Simulation summary

1. cubic CaCsI₃: HSE06 computed smallest valence-to-conduction band separation at the same k-point 5.08 eV
2. I₇LiZn [P1, triclinic]: HSE06 computed smallest valence-to-conduction band separation at the same k-point 2.24 eV
3. Ba₃C₃CoN₃ [R3̄c, rhombohedral]: HSE06 computed smallest valence-to-conduction band separation at the same k-point 0.38 eV
4. CaGe₄SnTe₆ [Cm, monoclinic]: HSE06 computed smallest valence-to-conduction band separation at the same k-point 1.20 eV
5. H₂O₄PRb [P1, triclinic]: HSE06 computed smallest valence-to-conduction band separation at the same k-point 6.83 eV, calculated density 2.57 g cm⁻³, E_hull (compound itself excluded from the hull) 24 meV atom⁻¹ [experimental value: H2O4PRb (I-42d): density = 2.805 g/cm³ (single crystal)]
6. CsI₃Mg [P6₃/mmc, hexagonal]: r2SCAN+rVV10 computed smallest valence-to-conduction band separation at the same k-point 3.75 eV [experimental value: band gap = 4.8 eV (CsNiCl3 type, approximate value)]
7. AsPS3 [C2]: HSE06 computed smallest valence-to-conduction band separation at the same k-point 2.71 eV
8. CNRbS [Pbcm, orthorhombic]: HSE06 computed smallest valence-to-conduction band separation at the same k-point 5.35 eV
9. Cl₂Li₅N [R3̄m, rhombohedral]: r2SCAN computed smallest valence-to-conduction band separation at the same k-point 2.62 eV
10. AlBrO [Pca2₁, orthorhombic]: HSE06 computed smallest valence-to-conduction band separation at the same k-point 4.38 eV
11. O₇Pb₃Ti₂ [Imm2, orthorhombic]: r2SCAN+rVV10 computed smallest valence-to-conduction band separation at the same k-point 1.88 eV
12. CaSiH6 [R-3m]: HSE06 computed smallest valence-to-conduction band separation at the same k-point 3.85 eV
13. Mg₂N₄NaTc [Pmn2₁, orthorhombic]: HSE06 computed smallest valence-to-conduction band separation at the same k-point 3.09 eV
14. Cu₂RbS₄V [Ama2, orthorhombic]: HSE06 computed smallest valence-to-conduction band separation at the same k-point 2.22 eV [experimental value: band gap = 1.45 eV (optical measurement)]
15. Tl2ThSnTe4 [Imma]: HSE06 computed smallest valence-to-conduction band separation at the same k-point 1.10 eV
16. Li2Cd3SiSb4 [I-42m]: HSE06 computed smallest valence-to-conduction band separation at the same k-point 0.79 eV
17. HInS₂ [Pmn2₁, orthorhombic]: r2SCAN computed smallest valence-to-conduction band separation at the same k-point 2.09 eV
18. CO₃Ra [P6₃mc, hexagonal]: HSE06 computed smallest valence-to-conduction band separation at the same k-point 5.95 eV
19. ClPbSTl [P1̄, triclinic]: HSE06 computed smallest valence-to-conduction band separation at the same k-point 1.92 eV
20. AgCr₂Li₃O₈ [C2/m, monoclinic]: HSE06 computed smallest valence-to-conduction band separation at the same k-point 2.62 eV
21. AsCsMoO₆ [P4₃, tetragonal]: HSE06 computed smallest valence-to-conduction band separation at the same k-point 3.37 eV
22. CsPSe₂ [C2/m, monoclinic]: HSE06 computed smallest valence-to-conduction band separation at the same k-point 2.12 eV, calculated density 3.18 g cm⁻³, E_hull (compound itself excluded from the hull) 98 meV atom⁻¹
23. Re₂SSe₃ [Imm2, orthorhombic]: HSE06 computed smallest valence-to-conduction band separation at the same k-point 1.55 eV
24. Ca₃Cu₂F₄S₂ [R3̄m, rhombohedral]: HSE06 computed smallest valence-to-conduction band separation at the same k-point 3.04 eV
25. Cl₅InSn₂ [P2₁/c, monoclinic]: HSE06 computed smallest valence-to-conduction band separation at the same k-point 3.27 eV, computed E_g^SOC 3.22 eV
26. Rb₄Se₁₄Zr₃ [C2/c, monoclinic]: HSE06 computed smallest valence-to-conduction band separation at the same k-point 2.28 eV
27. MoP2 [P63/mmc]: r2SCAN computed smallest valence-to-conduction band separation at the same k-point 0.38 eV
28. C₄K₂N₄Pd [P1̄, triclinic]: HSE06 computed smallest valence-to-conduction band separation at the same k-point 5.47 eV, calculated density 1.88 g cm⁻³, E_hull (compound itself excluded from the hull) 63 meV atom⁻¹
29. BCuLi₂N₂ [P4₂/mnm, tetragonal]: HSE06 computed smallest valence-to-conduction band separation at the same k-point 3.75 eV, calculated density 3.31 g cm⁻³, E_hull (compound itself excluded from the hull) 130 meV atom⁻¹
30. AlIn₃Se₄ [R3m, rhombohedral]: HSE06 computed smallest valence-to-conduction band separation at the same k-point 1.42 eV
31. F₃NaRa [P4/mbm, tetragonal]: r2SCAN+rVV10 computed smallest valence-to-conduction band separation at the same k-point 7.04 eV
32. AgI [R3m]: HSE06 computed smallest valence-to-conduction band separation at the same k-point 2.28 eV [experimental value: AgI (wurtzite, P63mc): band gap = 2.8 eV (300 K)]